DFT results

half-Heusler IrTiSb, +1.2% strain applied along the [110] axis | r²SCAN | calculated band gap: 1.04 eV [lab value: unstrained IrTiSb (F-43m): optical gap = 2.4 eV (diffuse reflectance)]
GaS (R-3m), -1% uniaxial strain along [0001] | r2SCAN+rVV10 | calculated band gap: 1.92 eV [lab value: GaS (3-layer polytype, R-3m): band gap = 2.55 eV (film, room-temperature photoluminescence)]
tetragonal TaV (P4/nmm, no. 129), using the VW cell parameters | HSE06 | calculated band gap: 0.00 eV
orthorhombic AuCs₂As (Cmcm, no. 63) | AM05 | calculated band gap: 0.86 eV
rhombohedral Cd₂SSe (R3m, no. 160), (0001) biaxial strain, ε = +3% | HSE06 | calculated band gap: 1.58 eV
trigonal Zn₂Ag₂MgSr (P3̄m1, no. 164) | r²SCAN | calculated band gap: 0.00 eV
tetragonal InSrBa₂O (P4/mmm, no. 123) | LDA | calculated band gap: 0.00 eV
ZnSiO3 (Ibam) | r²SCAN | calculated band gap: 4.04 eV
cubic monocalcium silicate perovskite (Pm3̄m, no. 221) | r2SCAN50 | calculated band gap: 10.28 eV
cubic Y₄SrBaO₈ (F4̄3m, no. 216) | HSE06 | calculated band gap: 5.04 eV
orthorhombic Au₂KCsSe₂ (Amm2, no. 38) | GW (G0W0@r2SCAN) | calculated band gap: 3.14 eV
tetragonal Hf₂SrCa₂O₇ (I4/mmm, no. 139) | HSE06 | calculated band gap: 5.11 eV